DFT results

Task: estimate the HSE06 hybrid DFT result for GaAlAu₄Ba₂Ge₂ in C222, #21.
Answer: theoretical energy gap 0.00 eV

Task: estimate the HSE06 hybrid DFT result for Cu₄Ti₃ in I4/mmm, #139 (-1% [001] uniaxial strain).
Answer: theoretical energy gap 0.00 eV

Q: What does HISS give for TiHf₂SSe₅ in P3m1, #156?
A: The theoretical energy gap is 0.92 eV.

Q: What does AM05 give for L12 Pd3Sn in Pm-3m (+3.6% biaxial strain in the (001) plane, other dimensions held)?
A: The theoretical energy gap is 0.00 eV.

Task: estimate the optB86b-vdW result for Hf₂CSn in R3̄m, #166.
Answer: theoretical energy gap 0.00 eV

Task: estimate the HSEsol result for infinite-layer NiLaO₂ (-2.4% biaxial strain in (001), no Poisson relaxation).
Answer: theoretical energy gap 0.00 eV

Task: estimate the MGGAC result for Mn₂W in Fd3̄m, #227.
Answer: theoretical energy gap 0.00 eV

Q: What does vdW-DF-C09 give for La₆P₂Se₃S in C2, #5?
A: The theoretical energy gap is 0.00 eV.

Q: What does r2SCAN meta-GGA give for SrInF6 in Fm-3m?
A: The theoretical energy gap is 0.00 eV.

Q: What does DD-RSH-CAM give for ZnSnP₂ (zinc tin phosphide) in P4̄m2, #115?
A: The theoretical energy gap is 1.22 eV.
Measurements on ZnSnP2 (I-42d) find a band gap of 1.66 eV.

Q: What does r2SCAN meta-GGA give for Sn₂AgNi₂Pd in Cmmm, #65?
A: The theoretical energy gap is 0.00 eV.

Task: estimate the HSE06 hybrid DFT result for OsTlOCl4 in C2/m (+1% biaxial strain in the (100) plane).
Answer: theoretical energy gap 0.00 eV

Q: What does rev-vdW-DF2 give for Hf3ZrSe5Te3 in P3m1 (on the lattice of Hf3TiSe5Te3)?
A: The theoretical energy gap is 0.00 eV.

Task: estimate the DFT (PBEsol) result for MgGeN2 in I-42d.
Answer: theoretical energy gap 2.60 eV
Measurements on MgGeN2 (Pna21) find a band gap of 4.28 eV (film, optical transmittance).

Task: estimate the HSE06+D3(BJ) result for AgNbTaCl₁₂ in P1, #1.
Answer: theoretical energy gap 0.00 eV

Task: estimate the HSEsol+SOC result for Ba₂AlTaO₆ (barium aluminum tantalate) in Fm3̄m, #225.
Answer: theoretical energy gap 5.07 eV